We ran HSE06 on In3Co4Mn (R-3m, No. 166) (+0.5% (0001) biaxial strain) and found that its density of states within about 0.2 eV of the Fermi level is 0.521 states/eV per atom, its spin polarisation near the Fermi level is -54.15 % and its largest spin moment on one atom is 3.893 μB.
When Cr2CoGe (F-43m) is calculated with r²SCAN (remark: doubtful), the net magnetic moment is 0.3 μB per atom.
We ran MACE-MPA-0 (machine-learned potential) on WTaCSi (R3m, No. 160) and found that its formation energy is -0.2 eV per atom.
When Al2Ti6O (P-3m1, No. 164) (external pressure of 6 GPa) is calculated with MACE-MPA-0 (machine-learned potential), the volume is 15 Å³ per atom.
We ran HSE06 on ZrMnLiS4 (Imma, No. 74) and found that its theoretical band gap is 0.0 eV.
We ran OFR2 on GaCo3 (Pm-3m, No. 221) (-1% (001) biaxial strain) and found that its net magnetic moment is 1.0 μB per atom.
We ran v2-sregTM on Pt3V2S3Se7 (P3m1, No. 156) and found that its density of states within about 0.4 eV of the Fermi level is 0.462 states/eV per atom, its spin polarisation near the Fermi level is 67.44 % and its largest spin moment on one atom is 1.475 μB.
When Cu2In2SSe3 (P1) is calculated with HSEsol, the theoretical band gap is 0.8 eV. In experiments on CuInSe1.5S0.5 (alloy, I-42d), the band gap is 1.1 eV (film, 295 K, optical transmission).
When InZrMg (P4/nmm, No. 129) is calculated with PET-MAD-S 1.6 (machine-learned potential) (remark: without LO-TO splitting), the highest zone-center phonon frequency is 227 cm⁻¹.
We ran HSE06+BSE on CaBeO2 (I-42d, No. 122) (+1% (001) biaxial strain) and found that its binding energy of the lowest direct exciton is 0.817 eV, its reflectance at 589 nm is 10.26 % and its refractive index at 589 nm is 1.942.
When Au4Pt2Ca (I4/mmm, No. 139) is calculated with HSE06, the density of states within about 0.2 eV of the Fermi level is 0.292 states/eV per atom.
We ran HISS on Pt2Mo-type Ni2V (Immm, No. 71) (+3.6% (001) biaxial strain) and found that its density of states within about 0.2 eV of the Fermi level is 0.578 states/eV per atom, its mean Fermi velocity is 5.230 10⁵ m/s, its energy relative to the unstrained cell is 35.90 meV/atom and its mean in-plane stress, positive in tension is 14.01 GPa.
We ran r²SCAN+D3(BJ) on C12H4I4O2S4 (P-1, No. 2) (external pressure of 1.5 GPa) and found that its longest distance from S to its first shell of neighbours is 1.724 Å and its change in volume is -8.151 %.
When Ti2SiPTe2 (P-4m2, No. 115) is calculated with HSE06+D3(BJ), the bulk modulus is 78 GPa.
We ran LDA on Nb3WFe2 (P4/mmm) (spins alternating (100) planes) and found that its net magnetic moment is 0.0 μB per atom.
We ran rVV10 on Ta2NiBr12 (P-1, No. 2) and found that its bulk modulus is 24 GPa.
We ran rev-vdW-DF2 on V2SSe3 (Pmn2_1, No. 31) and found that its formation energy is -0.8 eV per atom.
We ran GGA-PBEsol on Al3Ga4N4As3 (R3m, No. 160) and found that its volume is 15 Å³ per atom.
When MnCu6O8 (Fm-3m, No. 225) is calculated with GGA-PBEsol, the density is 6.526 g/cm³, the mean distance to the nearest neighbour is 1.994 Å, the lattice constant a is 8.312 Å and the mean distance from the Cu site to its 6 nearest neighbours is 2.083 Å.
When Co21Mn2B6 (Fm-3m, No. 225) is calculated with LDA, the theoretical band gap is 0.0 eV.
We ran r²SCAN on La6SiPb2 (Amm2, No. 38) and found that its volume is 33 Å³ per atom.
We ran HSE12 on vacancy-ordered double perovskite PdRb2Br6 and found that its theoretical band gap is 1.6 eV.
When Sn3In2Pd3 (R-3m, No. 166) is calculated with MACE-MPA-0 (machine-learned potential), the formation energy is -0.2 eV per atom.
When Bi4P3Se (Pm, No. 6) is calculated with r²SCAN, the density of states within about 0.2 eV of the Fermi level is 0.346 states/eV per atom.